compound & space group & case & theory & remark & result & lab value \\
\hline
Ti4GaSi & I422 & - & WC & - & average volume per atom 16 A^3/atom & - \\
cubic CH₄ & I4̄3m, cubic & under 2 GPa pressure & rVV10 & doubtful: the pseudopotential, basis or grid may have caused an error & lowest optical phonon frequency at Γ (imaginary shown as negative) 242.2 1/cm & - \\
BaMgSe2 & P4/mmm & - & vdW-DF3-opt1 & - & average volume per atom 30 A^3/atom & - \\
Sr2ZnGa3Al4 & P-4m2 & - & r2SCAN+SOC & - & average volume per atom 21 A^3/atom & - \\
monoclinic Ca₂TaO₃ & C2/m, monoclinic & - & DFT (PBEsol) & - & average Ta-site bond length (6 nearest neighbors) 2.266 Å & - \\
tetragonal MgZnO₂ & P4/mmm, tetragonal & 3:3 superlattice & DFT (PBEsol) & - & average lattice thermal conductivity at 300 K 11.42 W m⁻¹ K⁻¹; 300 K lattice thermal conductivity (LTC) transverse to the c axis 12.79 W m⁻¹ K⁻¹; c-axis component of the lattice thermal conductivity tensor at 300 K 8.664 W m⁻¹ K⁻¹; average κL at 300 K (isotopically pure) 11.60 W m⁻¹ K⁻¹ & - \\
trigonal La₃Tl₂Zn & P3̄m1, trigonal & - & DFT (PBEsol) & - & average volume per atom 29 A^3/atom & - \\
CuAgZnSiSTe3 & P1 & - & DFT (r2SCAN) & - & heat of formation -0.3 eV/atom & - \\
rhombohedral ZrCuNi₃Ga & R3m, rhombohedral & - & PET-OMat-S (machine-learned potential) & - & average volume per atom 13 A^3/atom & - \\
MgSO4 & Pmn21 & - & DFT (r2SCAN) & without LO-TO splitting & maximum zone-center phonon frequency (no LO-TO splitting) 1235 1/cm & MgSO4 (Pnma): highest zone-centre phonon 1256 cm⁻¹ (powder, Raman spectroscopy) \\
Ta2NbSi3C6 & P3m1 & - & HSE12s & - & density of states N(E) averaged over approximately EF ± 0.4 eV 0.237 states/eV per atom & - \\
TiRhNi2 & I4/mmm & on the lattice of TiRhCu2 & DFT (PBEsol) & without LO-TO splitting & maximum zone-center phonon frequency (no LO-TO splitting) 226 1/cm & - \\
BaAl2Se2Te2 & Cccm & - & hybrid DFT (HSE06) & - & computed band gap Eg 2.9 eV & - \\
hexagonal CePdAs & P6₃/mmc, hexagonal & - & DFT (LDA) & - & average volume per atom 20 A^3/atom & - \\
tetragonal Ta₃Au₂ & I4/mmm, tetragonal & - & hybrid DFT (HSE06) & - & average volume per atom 18 A^3/atom & - \\
Cu2MnI4 & I-42m & on the lattice of Cu2CoI4 & TASK & - & magnetization M 0.0 Bohr magnetons per atom & - \\